Simulation summary

Compound; Symmetry; Case; Theory; Remark; Result; experimental value
Mn3CdN; Pm-3m; -; LDA (VWN); not the ground state; net magnetic moment μ 1.78 μ_B/atom; -
silicon diselenide (SiSe₂); Pa3̄, No. 205; -; DFT (LDA); -; N(E) within ~0.4 eV of EF 0.433 states/eV per atom; -
HgMg₃Te₄; P4̄3m, No. 215; -; DFT-r2SCAN; -; formation energy -0.84 eV per atom; -
Al₂InIr₃; P4/mmm, No. 123; cell parameters taken from Ni₃InAl₂; LDA (VWN); -; N(E) within ~0.2 eV of EF 0.240 states/eV per atom; -
InSb; P4/nmm; -; DFT (LDA); doubtful; ⟨vF⟩ 6.428 10⁵ m/s; -
Ag₃TiS₄; P4̄3m, No. 215; -; DFT-PBEsol; -; "νH 0.343; longitudinal sound velocity vl (polycrystalline) 3.345 km s⁻¹; polycrystalline transverse sound velocity 1.637 km s⁻¹; elastic Debye temperature θD 185.1 K"; -
Cd₂ZnS₂Se; Imm2, No. 44; -; DFT-r2SCAN; -; volume per atom 24.4 Å³/atom; -
CdBe4SSe4; I-4m2; -; DFT-PBEsol; -; lowest optical phonon frequency at Γ (imaginary shown as negative) 48.69 cm⁻¹; -
MoWNb; P3m1, No. 156; -; RPA@r2SCAN; -; formation energy -0.07 eV per atom; -
stannite copper cadmium germanium selenide; I4̄2m, No. 121; -; HSE12; -; calculated electronic band gap 1.20 eV; optical gap 1.2 eV (taken as a direct gap, at 300 K, from a Tauc plot of absorption, on a single crystal)
hafnium monoboride (HfB); Cmcm, No. 63; -; PET-OMAD-S (machine-learned potential); -; volume per atom 12.7 Å³/atom; -
InPd₅; P6̄m2, No. 187; -; DFT-PBEsol; without LO-TO splitting; highest-frequency Γ mode without LO–TO splitting 227 cm⁻¹; -
GaLi₂LuS₄; I4̄, No. 82; -; MVS; -; directionally averaged hole effective mass (harmonic mean) 2.981 mₑ; -
magnesium orthosilicate (Mg₂SiO₄); Fd3̄m, No. 227; -; GAM; -; calculated electronic band gap 4.93 eV; Mg2SiO4 (forsterite, Pnma): band gap 8.4 eV (single crystal)
CsI₂; C2/m, No. 12; -1% (100) biaxial strain; DFT (LDA); -; volume per atom 46.8 Å³/atom; -
IrNaS₂; P3̄m1, No. 164; -; PBEsol on HSE06 bands with spin–orbit coupling; -; "directionally averaged electron mobility at 300 K 146.4 cm²/(V s); mobility of electrons within the basal plane at T = 300 K 174.5 cm²/(V s); mobility of electrons parallel to the c axis at T = 300 K 90.19 cm²/(V s); one-third of the trace of the hole mobility tensor at 300 K 29.94 cm²/(V s); hole drift mobility μp (⊥ c, T = 300 K) 34.95 cm²/(V s); hole drift mobility μp (∥ c, T = 300 K) 19.93 cm²/(V s)"; -
RuIn3; P42/mnm; +2% biaxial strain in the (110) plane; optPBE-vdW; -; calculated electronic band gap 0.17 eV; -
TaW4; R-3m; +2% biaxial strain in the (11-20) plane; OFR2; -; volume per atom 16.4 Å³/atom; -
CdZnMg₃; Imm2, No. 44; P = 1.5 GPa; DFT-PBEsol; -; lowest optical phonon frequency at Γ (imaginary shown as negative) 50.84 cm⁻¹; -
AlGaP₂; P3m1, No. 156; -; PET-OMAD-S (machine-learned potential); -; "single-crystal elastic constant C44 35.27 GPa; νH 0.273; empirically estimated Vickers hardness 6.440 GPa; longitudinal sound velocity vl (polycrystalline) 6.485 km s⁻¹; polycrystalline transverse sound velocity 3.626 km s⁻¹; elastic Debye temperature θD 440.5 K"; -
MnPbF₆; R3̄, No. 148; -; DFT-PBEsol; -; volume per atom 15.3 Å³/atom; -
MoAsP; C2/m, No. 12; -; PET-OMAD-S (machine-learned potential); -; volume per atom 15.5 Å³/atom; -
Mo₂W₂S₇Se; P3m1, No. 156; +0.75% (0001) biaxial strain; SCAN0; -; calculated electronic band gap 1.84 eV; -
HgZn5S3Se3; P3m1; -; PBEsol+D3; -; directionally averaged hole effective mass (harmonic mean) 0.327 mₑ; -
InSn₃Au₂; P6̄m2, No. 187; -; DFT-r2SCAN; -; "ρ_calc 9.770 g cm⁻³; mean nearest-neighbor separation 2.916 angstrom; lattice constant a 3.663 angstrom; unit-cell edge length c 12.65 angstrom; average distance from the Sn site to its 12 nearest neighbors 3.397 angstrom"; -
GaHf₂C; R3̄m, No. 166; -; DFT-HSE06; -; lowest optical phonon frequency at Γ (imaginary shown as negative) 116.6 cm⁻¹; -
Sn₃IrLa; I4mm, No. 107; -; DFT-r2SCAN; -; incompressibility 87 GPa; -
PtLuP; P6̄m2, No. 187; cell parameters taken from YPtP; DFT-r2SCAN; -; lowest optical phonon frequency at Γ (imaginary shown as negative) 42.64 cm⁻¹; -
calcium peroxide (CaO₂); Pa3̄, No. 205; -; DFT-r2SCAN; without LO-TO splitting; highest-frequency Γ mode without LO–TO splitting 893 cm⁻¹; -
Ga₄PAs₃; R3m, No. 160; -; DFT-HSE06; -; calculated electronic band gap 1.59 eV; Ga4PAs3 (alloy, F-43m): band gap 1.72 eV (film, photoluminescence)
ZnRbKSe₂; Ima2, No. 46; -; MACE-MPA-0+D3(BJ) (machine-learned potential); -; "modulus of rigidity (Hill average) 8.03 GPa; Hill Young's modulus EH 21.77 GPa; frequency of the highest optical mode at Γ in the computed cell 218.4 cm⁻¹; alloy formation enthalpy from the Ibam parent compounds K₂ZnSe₂ and Rb₂ZnSe₂ 3.332 meV atom⁻¹; νH 0.355; longitudinal sound velocity vl (polycrystalline) 3.043 km s⁻¹"; -
Sc₃CoN; Pm3̄m, No. 221; -; DFT (LDA); -; formation energy -0.88 eV per atom; -